Computed values

compound, symmetry, case, functional, remark, result, observed
YAlN2, #166, -, GGA-PBE, -, low-frequency dielectric constant 37, -
FeTeS, #14, -, GGA-PBE, -, a 5.889 Å; b 5.926 Å; lattice parameter c 5.969 Å; D_calc 6.895 g/cm^3; mean nearest-neighbour distance 2.395 Å; conventional unit-cell parameter β 94.73 °, -
InScZnO4, #160, -, LDA, without LO-TO splitting, highest-frequency Γ mode without LO–TO splitting 654 cm^-1, -
PbGa, #119, -, SCAN, -, DOS within ~0.2 eV of EF 0.508 states/eV per atom; mean Fermi velocity ⟨vF⟩ 11.02 10⁵ m/s, -
In2GaAs3, I-4m2, +2.4% biaxial strain in the (001) plane, PET-OMat-S (machine-learned potential), without LO-TO splitting, highest-frequency Γ mode without LO–TO splitting 220 cm^-1, -
2H-gallium arsenide, -, "+3.6% uniaxial strain along [11-20], other dimensions held", GFN1-xTB (tight binding), -, strain energy 8.886 meV per atom; axial stress under uniaxial loading (tensile positive) 3.167 GPa, -
ZrTiO4, I-4m2, +4.5% biaxial strain in the (001) plane, GGA-PBE, -, lattice strain perpendicular to the (001) planes -4.976 %, -
YSc3AlN5, #8, -, PET-OMAD-S (machine-learned potential), -, lowest zone-centre optic mode frequency (negative when imaginary) 137.8 cm^-1, -
Ag2FBr, P4/nmm, -, revPBE, doubtful: it relaxed to a cell whose proportions differ from the given one's by over 8%, me* 0.38 m_e, -
CsCl-type AgZn, -, -, PBE+D3(BJ), -, bulk modulus 111 GPa, -
thallium chloride, #221, -, GGA-PBEsol, without LO-TO splitting, highest-frequency Γ mode without LO–TO splitting 53 cm^-1, zone-centre TO phonon 63.71 cm⁻¹
wurtzite boron nitride, -, "+2% uniaxial strain along [1-100], other dimensions held", LDA, -, mean nearest-neighbour distance 1.559 Å; shortest bond length from N to its first coordination sphere 1.559 Å; longest N bond length in the first coordination shell 1.575 Å, -
Co3NiSi4, R3, -1.5% uniaxial strain along [1-100], GGA-PBEsol, -, DOS within ~0.2 eV of EF 0.391 states/eV per atom; strain energy 2.433 meV per atom; axial stress under uniaxial loading (tensile positive) -4.874 GPa, -
TiSiC2, #186, -1% biaxial strain in the (0001) plane, GGA-PBEsol, -, me* 0.34 m_e, -
FeTaS4, #65, -0.5% biaxial strain in the (001) plane, GGA-PBE, -, DOS within ~0.4 eV of EF 0.635 states/eV per atom; highest spin magnetic moment among all atomic sites 1.255 Bohr magnetons; strain energy 0.542 meV per atom; direction-averaged in-plane stress σip (positive for tension) -0.848 GPa, -
Cu, Fm-3m, -, rVV10, -, bulk modulus 137 GPa, "bulk modulus 137.3 GPa (fcc, 300 K, resonant ultrasound spectroscopy)"
CuAu-type MgIn, -, -2% biaxial strain in the (110) plane, AM05, -, lowest zone-centre optic mode frequency (negative when imaginary) 145.2 cm^-1, -
hexagonal Gd2O3, P-3m1, -3% uniaxial strain along [11-20], GGA-PBEsol, -, magnetic moment per atom 2.8 μB/atom, -
Fe4Ni, #69, -, GGA-PBEsol, -, longest Ni bond length in the first coordination shell 2.413 Å, -
MgCd3Zn2O6, Cm, "+1.6% biaxial strain in the (001) plane, other dimensions held", GGA-PBE, -, direction-averaged in-plane stress σip (positive for tension) 3.722 GPa, -
AuCu3-type YIn3, -, -, PW91, -, E_f -0.4 eV atom⁻¹, -
LuSc3O6, #146, -, GGA-PBEsol, doubtful, hole eff. mass (directional harmonic avg.) 1.976 m_e, -
potassium tetrachloropalladate(II), #123, +1.5% biaxial strain in the (001) plane, LDA, without LO-TO splitting, highest-frequency Γ mode without LO–TO splitting 343 cm^-1, "unstrained K2PdCl4 (P4/mmm): highest zone-centre phonon 332 cm⁻¹ (powder, far-infrared spectrum)"
SnSiWO6, R3, +1% uniaxial strain along [0001], PET-OMat-S (machine-learned potential), -, V/N 14 Å³/atom, -
CrPO5, P4/n, on the lattice of MoPO5, GGA-PBEsol, -, highest spin magnetic moment among all atomic sites 0.987 Bohr magnetons, -
rutile SnO2, P42/mnm, -0.75% biaxial strain in the (110) plane, GLLB-SC, -, hole eff. mass (directional harmonic avg.) 1.659 m_e, -
Sr2HfPbO6, #38, -, GGA-PBEsol, -, V/N 14 Å³/atom, -
ordered Sn0.5Ge0.5Te, #166, +1% uniaxial strain along [11-20], PET-OMat-S (machine-learned potential), -, V/N 30 Å³/atom, -
CuMnSb, #119, +0.75% biaxial strain in the (110) plane, GGA-PBEsol, -, lattice strain perpendicular to the (110) planes -0.944 %, -
potassium hexabromoselenate, #225, -2% uniaxial strain along [110], LDA, doubtful, me* 0.25 m_e, -
copper stannate, #29, -, MACE-MPA-0 (machine-learned potential), without LO-TO splitting, highest-frequency Γ mode without LO–TO splitting 595 cm^-1, -
indium(I) iodide, #63, -, r²SCAN, -, hole eff. mass (directional harmonic avg.) 0.272 m_e, -